- trigonal Ti2TaV3C4 [P-3m1, #164]: r2SCAN meta-GGA density of states within about 0.2 eV of the Fermi level 0.454 states/eV per atom, spin polarisation near the Fermi level 20.62 %, largest spin moment on one atom 0.863 μB
- orthorhombic V5B6 [Cmmm, #65], under biaxial strain of +1.2% in the (001) plane: GGA-PBEsol volume 8.7 Å³ per atom
- monoclinic CoCu6Al7 [P2/m, #10], under biaxial strain of +0.75% in the (001) plane: GGA-PBEsol energy relative to the unstrained cell 0.541 meV/atom, mean in-plane stress, positive in tension 0.784 GPa
- tetragonal W8Re [I4/mmm, #139], with the lattice vectors of Nb8Re: PET-OMat-S (machine-learned potential) bulk modulus 200 GPa
- cubic MgScCuZn [P-43m, #215]: PET-MAD-S 1.6 (machine-learned potential) shear modulus (Hill average) 37.46 GPa, Young's modulus (Hill average) 94.32 GPa, highest zone-centre vibration of the computed cell 264.8 cm⁻¹, energy relative to the F-43m order 35.50 meV/atom, Poisson's ratio (Hill average) 0.259, longitudinal speed of sound in a polycrystal 4.884 km/s
- tetragonal Ru3Mo3Ni2 [P4mm, #99]: GGA-PBEsol density of states within about 0.2 eV of the Fermi level 0.776 states/eV per atom, shear modulus (Hill average) 131.4 GPa, Young's modulus (Hill average) 340.8 GPa, elastic constant C11 388.4 GPa, elastic constant C12 228.3 GPa, elastic constant C13 217.5 GPa
- monoclinic BaSrNH [Cm, #8], under biaxial strain of +1% in the (010) plane: r2SCAN meta-GGA lattice constant a 6.712 Å, lattice constant b 11.37 Å, lattice constant c 6.789 Å, density 4.617 g/cm³, mean distance to the nearest neighbour 2.652 Å, shortest distance from N to its first shell of neighbours 2.576 Å
- GeSiO4 [I41md], +3% biaxial strain in the (001) plane, other dimensions held: rigid-ion Morse (force field) energy relative to the unstrained cell 25.79 meV/atom, mean in-plane stress, positive in tension 13.88 GPa
- monoclinic BiSeI [P21/m, #11]: rev-vdW-DF2 onset of strong absorption (10 per μm) 2.001 eV, reflectance at 589 nm 42.29 %, refractive index at 589 nm 4.632, extinction coefficient at 589 nm 0.621, refractive index at 193 nm 0.898, extinction coefficient at 193 nm 0.912
- SnInBiTe4, free-standing 2D crystal: HSE06 hybrid DFT calculated smallest direct gap 1.073 eV
- CuBSSe [Cc], at 12 GPa: M05-2X calculated band gap 4.55 eV
- orthorhombic ErSeBr [Pmmn, #59]: TASK (remark: not the ground state) largest spin moment on one atom 2.800 μB
- rhombohedral Ca2Sc3GaB4O14 [R3, #146]: r2SCAN meta-GGA formation energy -3.05 eV per atom
- KMn2Cl7 [Cmmm]: DFT-LDA (remark: not the ground state) net magnetic moment 0.80 μB per atom
- tetragonal CoPd4Zn [P4/mmm, #123]: DFT-LDA net magnetic moment 0.45 μB per atom
- monoclinic Sc2SnGeSb2Te8 [Pm, #6]: rev-vdW-DF2 formation energy -0.53 eV per atom
- fcc Ar [Fm-3m], at 4 GPa: rVV10 calculated band gap 8.92 eV [experiment: Ar (fcc, Fm-3m) at ambient pressure: band gap 14.2 eV]
- trigonal CsGeSbI6 [P312, #149]: r2SCAN meta-GGA (remark: doubtful) hole mass (harmonic mean over directions) 7.484 m_e
- trigonal Co5Ge [P-3m1, #164]: DFT-LDA (remark: doubtful: it includes the strain energy of another functional's geometry) formation energy 0.03 eV per atom
- rhombohedral ZnGeO3 [R32, #155]: HSE06 hybrid DFT volume 9.8 Å³ per atom
- tetragonal MnFeHfGa2 [I-4m2, #119]: DFT-LDA (remark: doubtful: the cell is unstable against strain in DFT) elastic constant C11 131.8 GPa, elastic constant C12 237.2 GPa, elastic constant C13 127.0 GPa, elastic constant C33 246.6 GPa, elastic constant C44 79.33 GPa
- triclinic Cd4Se2STe [P1, #1], P1-ordered, unlike-pair fraction 80%: PET-OMat-S (machine-learned potential) shear modulus (Hill average) 14.72 GPa, Young's modulus (Hill average) 39.67 GPa, highest zone-centre vibration of the computed cell 241.7 cm⁻¹, energy relative to the Cm order -5.616 meV/atom, Poisson's ratio (Hill average) 0.347, longitudinal speed of sound in a polycrystal 3.467 km/s
- monoclinic In5AlP4Sb2 [Cm, #8], uniaxially strained by -1% along [010]: HSE06 hybrid DFT calculated band gap 0.40 eV
- monoclinic Mg2SiGeP2As2 [C2, #5], C2-ordered, unlike-pair fraction 50%: MS1 (remark: doubtful: it includes the strain energy of another functional's geometry) energy relative to the C2 order with 67% unlike pairs 0.942 meV/atom
- monoclinic Si2H12B2N2 [P21/c, #14]: r²SCAN+rVV10 calculated band gap 4.44 eV
- orthorhombic CBrN [Imm2, #44]: r²SCAN+D4 mean electron effective mass 0.76 electron masses
- tetragonal Rh2MnIn [P4/mmm, #123], ↑↑ spin arrangement: AM05 net magnetic moment 1.08 μB per atom
- tetragonal La4BiS7 [P-4m2, #115]: HISS calculated band gap 0.00 eV
- Nb2C [P-3m1], +2.25% biaxial strain in the (10-10) plane: AM05 volume 14.2 Å³ per atom
- cubic Xe [Im-3m, #229], pressurized to 1.5 GPa: HSE06+BSE binding energy of the lowest direct exciton 0.882 eV, energy of the lowest bright exciton 6.592 eV, refractive index at 589 nm with excitons 1.765 [experiment: Xe (solid, Fm-3m) at ambient pressure: exciton binding energy 1 eV (single crystal, n=1 Frenkel exciton), refractive index 1.485 (at 589 nm, 80 K)]
- monoclinic C2H2N6O4 [P21/c, #14], pressurized to 4 GPa: r²SCAN+D3(BJ) lattice constant a 8.369 Å, lattice constant b 7.461 Å, lattice constant c 9.351 Å, density 2.218 g/cm³, mean distance to the nearest neighbour 1.219 Å, shortest distance from C to its first shell of neighbours 1.083 Å [experiment: C2H2N6O4 (P21/c): a = 9.213, b = 7.761, c = 10.18 Å (single crystal, 293 K, single-crystal X-ray diffraction, on the paper's own axes)]
- distorted 1T-NbTe2: PET-OMat-S (machine-learned potential) volume 27.2 Å³ per atom [experiment: volume 26.20 Å³/atom (diffraction)]